Ce1 Ga1 Mg1 in P-62m by DFT-r2SCAN → reflectance (λ = 450 nm) 56 %, reflectance (λ = 550 nm) 61 %, reflectance (λ = 633 nm) 62 %, reflectance (λ = 650 nm) 62 %
Ba1 Sr1 Zn10 in Pmmm by DFT-r2SCAN → shortest Zn–Zn distance 2.62 angstrom, Sr–Zn nearest-neighbor distance 3.16 angstrom, Ba–Zn nearest-neighbor distance 3.25 angstrom
AsTe2 in Pnma by r2SCAN+rVV10 → ε2 at 3 eV excluding the intraband (Drude) term 17, ε2 at 5 eV excluding the intraband (Drude) term 4.9
MnSc6O12 in R-3 by r2SCAN+U → valence band edge splitting ΔEv between spin channels 0.03 eV, width of the fully spin-polarized energy window above the CBM 2.78 eV
As3 Se1 Te4 Y8 in R-3m by r2SCAN+rVV10 → real dielectric function ε1(633 nm) 2.9, imaginary relative permittivity (2nk) at 633 nm 4.1
BiRhGeO6 in P-31c by DFT-r2SCAN → B0 132 GPa
VNi9Zn2 in P4/mmm by DFT-r2SCAN → L* (CIELAB colour) 87, CIELAB a* 0.00, color parameter b* 2, CIELAB chroma 3
BaCaBi4O8 in R3m by DFT-r2SCAN → calculated E_gap 1.59 eV
Cl6 Cs2 Cu1 Yb1 in Fm-3m by r2SCAN+rVV10 → magnitude of the Yb spin magnetic moment with spin-orbit coupling 0.53 μB, magnitude of the Cu spin magnetic moment with spin-orbit coupling 0.26 μB, total spin moment (SOC included) 0.89 μB per formula unit
Ni1 Rh1 Sn4 in I4/mcm by DFT-r2SCAN → calculated band-gap energy (incl. SOC) 0.00 eV
SrPbGeO5 in C2/c by DFT-r2SCAN → formation energy per atom -1.95 eV/atom
Ba2 Ca6 Sr3 in Immm by DFT-r2SCAN → cell volume per atom 51.6 Å3/atom
As3 Eu1 Ni5 in Cmcm by DFT-r2SCAN (remark: metallic, and in good metals electrons carry most of the heat) → bulk-to-shear modulus ratio 2.46, speed of longitudinal sound waves 5.02 km/s, shear sound velocity 2.58 km/s, mean sound speed 2.89 km/s, T_Debye 352 K, theoretical minimum κL 0.95 W m⁻¹ K⁻¹
Ga7 La1 Pd5 in Imm2 by DFT-r2SCAN → number of electrons in occupied 4s states per Ga atom 1.1, centre of gravity of the occupied Ga 4s states with respect to the Fermi energy -6.50 eV, number of electrons in occupied 4p states per Ga atom 2.0, centre of gravity of the occupied Ga 4p states with respect to the Fermi energy -3.61 eV
K3Sc2MoO6 in C2/m by r2SCAN+U shifted to the HSE06 gap → RI (long-wavelength limit) 1.99, ε∞ 3.95, n(589 nm) 2.04, birefringence Δn at long wavelengths 0.102, double refraction for 589 nm light 0.118, Abbe number Vd 23
Ca1 Ir1 Mg2 in Pnma by DFT-r2SCAN → width of the energy range where the principal components of Re ε differ in sign 0.00 eV, absorptive part ε2 of the interband dielectric function averaged from 800 to 2500 nm 35
Al5 La1 Ni1 Pt1 in Imm2 by DFT-r2SCAN → shear modulus of elasticity 62.5 GPa, modulus of elasticity 156 GPa, Poisson's ratio ν 0.25, volumetric mass density 6.13 g/cm³, bulk modulus of elasticity 104 GPa, universal anisotropy factor AU 0.21
NaY3F10 in Fm-3m by DFT-r2SCAN → mean net atomic charge of Na from Bader analysis 0.95 e, mean net atomic charge of Y from Bader analysis 2.41 e, mean net atomic charge of F from Bader analysis -0.82 e
Ir1 La2 Si1 in Amm2 by DFT-r2SCAN → bare Drude plasma energy 3.01 eV, minimum principal-axis bare plasma energy ħω_p,min 1.75 eV, lowest plasmon energy 13.09 eV, solar absorptance αs (opaque) 44 %, fraction of daylight transmitted by a 10-nm-thick film 25 %, width of the energy range where the principal components of Re ε differ in sign 0.00 eV
Er(IO3)3·2H2O in P-1 by r2SCAN+rVV10 → average Bader volume per Er atom 12.1 Å^3, average Bader volume per H atom 1.7 Å^3, average Bader volume per I atom 16.8 Å^3, average Bader volume per O atom 14.7 Å^3
Pt1 S2 in R-3m by DFT-HSE06 → calculated E_gap 2.07 eV [measured: Pt1 S2 (P-3m1): band gap 0.7 eV (powder, quoted from Hulliger)]
LuZn3 in Pnma by DFT-r2SCAN → number of electrons in occupied 5d states per Lu atom 3.0, centre of gravity of the occupied Lu 5d states with respect to the Fermi energy -2.28 eV, number of electrons in occupied 4f states per Lu atom 14, centre of gravity of the occupied Lu 4f states with respect to the Fermi energy -5.02 eV, number of electrons in occupied 3d states per Zn atom 9.9, centre of gravity of the occupied Zn 3d states with respect to the Fermi energy -7.41 eV
Al2 Hf1 Zr1 in P4/mmm by DFT-r2SCAN → bare Drude plasma energy 5.34 eV, minimum principal-axis bare plasma energy ħω_p,min 4.49 eV, lowest plasmon energy 16.63 eV, solar absorptance αs (opaque) 43 %, fraction of daylight transmitted by a 10-nm-thick film 28 %, width of the energy range where the principal components of Re ε differ in sign 0.00 eV
O11 Sr4 Ti4 in Pmm2 by r2SCAN+U → Sr 4d PDOS at EF (states/eV/Sr atom) 0.053, Ti 3d PDOS at EF (states/eV/Ti atom) 0.84, O 2p PDOS at EF (states/eV/O atom) 0.026